Computed values

BaAg2F8 (I422) | SevenNet-l3i5 (machine-learned potential) | E_form -1.89 eV/atom
half-Heusler GeIrTa | PET-OMat-S (machine-learned potential) | E_form -0.58 eV/atom
BiCdF8Sb (Cm) | rVV10 | G_VRH 18.62 GPa | polycrystalline Young's modulus (Hill) 48.74 GPa | ν_VRH 0.309
LaAuGa6 (P4/mmm), at 20 GPa | HSE12s | DOS within ~0.2 eV of EF 0.166 states/eV per atom
Li2MgSSe3Si (P1), on the lattice of Li2MgGeSe3S | PBEsol (remark: without LO-TO splitting) | highest-frequency Γ mode without LO–TO splitting 472 1/cm
TaNbAsP (Pmm2), -1% biaxial strain in the (001) plane | SevenNet-l3i5 (machine-learned potential) | min. optical phonon freq. at Γ (imag. as negative) 61.74 1/cm
L12 Ni3Co (Pm-3m), +1.6% biaxial strain in the (001) plane | PET-OMat-S (machine-learned potential) | volume 10.9 Å³ per atom
TaAs (I41md) | HSE12s | theoretical bandgap 0.00 eV
Al3Ru2 (I4/mmm), -3% biaxial strain in the (110) plane | PBEsol | volume 12.9 Å³ per atom
mercuric cyanamide (R-3m) | r2SCAN | volume 14.2 Å³ per atom; vs measured: HgCN2 (P21/c): volume = 15.25 Å³/atom (diffraction)
Ag2MgSnTe4 (I-4), +1.2% uniaxial strain along [100] | HSE06 | theoretical Eg (direct) 1.117 eV | ΔE vs. the undeformed cell 0.352 meV per atom | σ_uniaxial (tensile > 0) 0.282 GPa
SSc4 (R-3m) | PBEsol | DOS within ~0.2 eV of EF 1.319 states/eV per atom
A15 SnV3 (Pm-3n), +0.5% biaxial strain in the (001) plane | PBEsol | theoretical bandgap 0.00 eV; vs measured: unstrained SnV3 (Pm-3n): band gap = 0 eV (a metal, no gap)
BaBiHgK (F-43m) | PBEsol | me* 0.17 mₑ
AsMgSb (Pna2_1) | LDA | harmonic mean of the directional hole effective masses 0.450 mₑ
N5Nb4Ta (Amm2) | AM05 | DOS within ~0.2 eV of EF 0.111 states/eV per atom